Computed values

[HSE] BiBaBS₄ (C2/m): a-axis lattice constant = 15.28 Å, lattice constant b = 6.242 Å, lattice parameter c = 7.711 Å, crystal density = 4.468 g/cc, average nearest-neighbor distance ⟨d_NN⟩ = 2.198 Å, lattice angle β of the conventional cell = 101.1 deg; vs experimental value: a = 14.989, b = 6.246, c = 7.559 Å (single crystal, 293 K, single-crystal diffraction, on the paper's own axes)
[PBE+U] Li2Gd2Fe5Cu3 (Pmmm): a-axis lattice constant = 4.154 Å, lattice constant b = 4.976 Å, lattice parameter c = 8.772 Å